Simulation summary

When a (10-10) film of Ti₂Ga intermetallic (about 8 Å thick, with Sn for the outermost Ga) is calculated with PBEsol (remark: doubtful), the magnetic moment per atom is 0.07 μB/atom. We ran PBE on a (001)-oriented surface of Fe₄Co intermetallic in I4/mmm (14.3 Å film) and found that its magnetic moment per atom is 2.47 μB/atom. We ran LDA on the (110) surface of Mn2ZnAl in P4/mmm (5.7 Å film) and found that its magnetic moment per atom is 1.52 μB/atom. We ran LDA on a (110) film of FeAl (iron monoaluminide) (about 8 Å thick) and found that its magnetic moment per atom is 0.69 μB/atom. When Mn₂PtNi intermetallic in Cmmm is calculated with r²SCAN, the magnetic moment per atom is 2.24 μB/atom. When a (010) film of HfVO4 (about 13 Å thick ({110} on the underlying tetragonal axes)) is calculated with PBEsol, the magnetic moment per atom is 0.17 μB/atom. We ran rev-vdW-DF2 on CoSb₂Te₄ in R3̄m and found that its magnetic moment per atom is 0.11 μB/atom. When the titanium iron antimonide TiFeSb₄ in I422 is calculated with PBE, the magnetic moment per atom is 0.37 μB/atom. We ran revPBE on a L12 Pt₃V(111) slab (8.9 Å film) and found that its magnetic moment per atom is 0.22 μB/atom. We ran LDA+U on the zinc cadmium copper fluoride ZnCdCu₂F₈ in I422 and found that its magnetic moment per atom is 0.17 μB/atom. When the (100) surface of Fe3Ni2 in C2/m (5.7 Å film) is calculated with AM05, the magnetic moment per atom is 1.89 μB/atom. When the (100) surface of PtNi6 in C2/m (5.0 Å film) is calculated with PBE, the magnetic moment per atom is 0.67 μB/atom. We ran PBE on the (0001) surface of Mn3Ge in P63/mmc (8.3 Å film) and found that its magnetic moment per atom is 1.50 μB/atom. When the samarium indium nitride Sm₃InN in Pm3̄m is calculated with PBE, the magnetic moment per atom is 3.44 μB/atom. When CrCl3 (rhombohedral low-temperature phase, R-3) is measured, the saturation moment per atom is 0.75 μB (in a saturating field, 2 K, magnetization). We ran vdW-DF on CrCl3 in C2/m and found that its magnetic moment per atom is 0.75 μB/atom. In experiments on LaFeO3 (orthorhombic perovskite, Pnma), the saturation moment per atom is 0.0088 μB (single crystal, in a saturating field, weak ferromagnetic moment of canted antiferromagnet). When LaFeO₃ (lanthanum ferrite) in Pm3̄m is calculated with r²SCAN, the magnetic moment per atom is 0.81 μB/atom. When IrCo₂Al intermetallic in Immm is calculated with PBEsol, the magnetic moment per atom is 0.85 μB/atom. When a (010)-oriented surface of sodium copper oxide Na₂CuO₂ in Immm (6.8 Å film) is calculated with r²SCAN, the magnetic moment per atom is 0.20 μB/atom. When the vanadium zirconium niobium oxide VZr₂NbO₈ in I4̄ is calculated with LAK, the magnetic moment per atom is 0.17 μB/atom. When a (110)-oriented surface of vanadium nickel silicide VNiSi in F4̄3m (7.7 Å film) is calculated with PBEsol, the magnetic moment per atom is 0.00 μB/atom. When the (100) surface of MnCoB2 in Pmn21 (4.5 Å film) is calculated with PBE, the magnetic moment per atom is 0.58 μB/atom. When layered perovskite O₄Sr₂V is calculated with PBE, the magnetic moment per atom is 0.12 μB/atom. We ran PBEsol on a ζ-diiron nitride(001) slab (7.1 Å film) and found that its magnetic moment per atom is 1.20 μB/atom. We ran PBE on a (112̄0)-oriented surface of cadmium manganese telluride CdMnTe₂ in R3m (9.2 Å film) (remark: not the ground state) and found that its magnetic moment per atom is 1.25 μB/atom.